Computed values

VTiNb2O8 [No. 8] (-0.75% [001] uniaxial strain) was studied in LDA, where its magnetic moment per atom equals 0.19 Bohr magnetons per atom.

Sn2Ni3Mn3 [No. 99] was studied in LDA (VWN), where its magnetic moment per atom equals 1.03 Bohr magnetons per atom. Measurements on Ni1.5Mn1.5Sn (alloy, Fm-3m) find a saturation moment per atom of 1 μB (3 K, SQUID M(H) extrapolated from 7 T to zero field).

Within PBEsol, NiW [R-3m] (on the lattice of NiFe) is found to have a magnetic moment per atom of 0.00 Bohr magnetons per atom.

CoNa5SO2 [No. 123] was studied in vdW-DF-cx, where its magnetic moment per atom equals 0.22 Bohr magnetons per atom.

Within r²SCAN, Mn2CrCu6F18 [No. 164] is found to have a magnetic moment per atom of 0.30 Bohr magnetons per atom.

Within PBE+U, cubic FeVSb (cell parameters taken from NbFeSb) (remark: doubtful) is found to have a magnetic moment per atom of 0.02 Bohr magnetons per atom.

PtVTe4 [No. 10] was studied in WC, where its magnetic moment per atom equals 0.28 Bohr magnetons per atom.

V2SeTe3 [No. 156] was studied in PW91, where its magnetic moment per atom equals 0.29 Bohr magnetons per atom.

Within PBE, TaVTe8 [P422] (+1.2% biaxial strain in the (110) plane) is found to have a magnetic moment per atom of 0.06 Bohr magnetons per atom.

Within PBE, Sc2FeBiO6 [R3] is found to have a magnetic moment per atom of 0.50 Bohr magnetons per atom.

Cr2SrAs2 [No. 139] was studied in PBEsol, where its magnetic moment per atom equals 0.00 Bohr magnetons per atom.

Within PBEsol, NbFeSn2O6 [No. 123] (external pressure of 3 GPa) is found to have a magnetic moment per atom of 0.25 Bohr magnetons per atom.

AgFeCo4O8 [R3m] was studied in PBE+U, where its magnetic moment per atom equals 0.07 Bohr magnetons per atom.

Within vdW-DF-cx, V4HfS5Se5 [No. 156] (external pressure of 4 GPa) is found to have a magnetic moment per atom of 0.11 Bohr magnetons per atom.

CdCl2-type CoCl2 [R-3m] was studied in rev-vdW-DF2, where its magnetic moment per atom equals 1.00 Bohr magnetons per atom.

Within PBEsol, RuLaBa2O6 [No. 148] is found to have a magnetic moment per atom of 0.30 Bohr magnetons per atom.

Within PBEsol, C14 Laves phase TiFe2 [P63/mmc] (+1.2% uniaxial strain along [0001]) is found to have a magnetic moment per atom of 0.81 Bohr magnetons per atom.

V2SSe3 [No. 156] (cell parameters taken from Nb2SSe3) was studied in PBE+D3(BJ), where its magnetic moment per atom equals 0.28 Bohr magnetons per atom.

Within PBE, RuTiSr2O6 [No. 123] is found to have a magnetic moment per atom of 0.07 Bohr magnetons per atom.

FePd [P63/mmc] was studied in PBE, where its magnetic moment per atom equals 1.61 Bohr magnetons per atom. Experiment gives Fe0.5Pd0.5 (alloy, Fm-3m) a saturation moment per atom of 1.586 μB.

Within HSE06, CrSi [No. 194] (ferromagnetic configuration) is found to have a magnetic moment per atom of 1.09 Bohr magnetons per atom.

Ru2CaSrO6 [No. 38] (+1.6% [001] uniaxial strain) was studied in AM05 (remark: doubtful), where its magnetic moment per atom equals 0.00 Bohr magnetons per atom.

Ni4Co2FeMn [No. 25] (-2% [100] uniaxial strain) was studied in PBE, where its magnetic moment per atom equals 1.40 Bohr magnetons per atom.

BiMnNa [No. 129] (biaxially strained by -1.5% in the (110) plane) was studied in PBE, where its magnetic moment per atom equals 0.00 Bohr magnetons per atom.